Computed values

Cd3Hg2S3Se2 in R3m, (11-20) slab, film 6.4 angstroms in thickness / DFT (PBE) / theoretical energy band gap 1.2 eV
CsI3 in Pnma, (001) slab, film 10.5 angstroms in thickness / DFT (PBE) / theoretical energy band gap 2.0 eV; vs expt.: bulk CsI3 (Pnma): band gap 1.79 eV (single crystal)
Au2InGa2, (0001) film, about 13 Å thick (on the ordered crystal's own axes), with Al for the outermost Ga / DFT-LDA / theoretical energy band gap 0.0 eV
NaLiZn3Te4 in P-43m / PW91 / theoretical energy band gap 1.3 eV